Computed values

amorphous Al2O3 film surface with an areal OH density of 7.2/nm², reaction O-[C2H6ClSi]* + MoO2Cl2 → O-MoOCl2(O[C2H6ClSi])* at a full inhibitor layer of dichlorodimethylsilane (bound by SiMe2Cl2 + H* → SiC2H6Cl* + HCl; 3.6 per nm²), less one molecule per cell,, A = 1.11 nm² per cell by ωB97M-V//r2SCAN+rVV10 (remark: not checked against measurements; one patch of a glass that a learned potential made; the slab has a lower form) => apparent barrier (transition state vs. separated reactants) 0.21 eV, energy barrier with respect to the adsorbed state 0.90 eV, E(adsorbed products) − E(separated reactants) -1.12 eV
Cl on O's site in amorphous In-Ga-Zn oxide (In:Ga:Zn = 1:3:6) by DD-PBE0 (remark: a learned potential made the glass; not checked against measurements; some of its traps are shallow in r2SCAN, and may ionise in a larger cell) => standard deviation over sites of the Fermi level at which charge states +1 and -1 have equal formation energy 0.44 eV
an isolated pair of neutral S and Zr atoms, lowest electronic state found, relative to the separate atoms by scalar-relativistic r2SCAN (remark: not checked against measurements; r2SCAN's free Zr atom has a configuration that isn't the lowest in CCSD(T)) => two-body interaction energy at 1.5 Å separation 9.696 eV, two-body interaction energy at 1.6 Å separation 3.875 eV, two-body interaction energy at 1.8 Å separation -2.682 eV, two-body interaction energy at 2 Å separation -5.283 eV
one tantalum atom substituting for silicon in the uppermost plane of the silicon-terminated (112) face of tetragonal WSi2 by RPBE on rescaled rev-vdW-DF2 geometries (remark: the same calculation in rev-vdW-DF2 missed its lab check on pure metals) => substitutional energy of Ta at the Si site (μ_Ta and μ_Si from the pure solids) 1.27 eV, E_segr from a like site at 4.4 Å depth to this site (negative if exothermic) -0.24 eV
amorphous InGaZnO4 (a-InGaZnO4), O atom (neighbours Ga at 1.86 Å (which has 4 O), Zn at 1.92 Å (4 O), In at 2.15 Å (5 O), Zn at 2.38 Å (5 O)), non-defective cell, melt-quench realization 7, spectrum broadened by 1 eV, photon energies calibrated using the experimental ZnO peak by r2SCAN with half a core hole (remark: such values missed their lab check; a learned potential made the glass) => O K-edge XANES onset energy at σ = 0.25 Mb 532.21 eV, spectral centroid Ec of the oxygen K-edge absorption in the range 528 to 548 eV 538.69 eV, X-ray absorption peak energy Ep (O K edge, 1st of 2 peaks) 535.0 eV, O K-edge photoabsorption peak location (no. 2 of 2) 537.4 eV
alpha2-trititanium aluminide by optB88-vdW//rev-vdW-DF2 => ΔEf -0.28 eV/atom; vs expt.: formation enthalpy -100 kJ/mol
surface reaction SiH2I2(a) → SiHI2(a) + H(a) on the Si termination of hexagonal MoSi2(10-11) by r2SCAN+rVV10//rev-vdW-DF2 (remark: the same calculation in rev-vdW-DF2 missed its lab check; the saddle is mainly another motion than the bond's breaking; further bonds break past the saddle) => energy barrier for the surface reaction from the adsorbed initial state 0.21 eV, transition-state energy relative to the gas-phase reactant -0.42 eV
non-crystalline Al2O3 layer over a non-crystalline InGaZn4O7 underlayer, Zn atom (bonded to 6 O at 1.93 to 2.29 Å; 0.1 Å into the amorphous Al2O3 from the interface) in a stack by HSE06 ΔSCF (remark: atoms' shifts narrowly missed their lab check; one small model of the interface; includes this model's interface dipole) => core-level shift (CLS) of Zn 2p from its mean binding energy at interior sites of the amorphous InGaZn4O7 -0.40 eV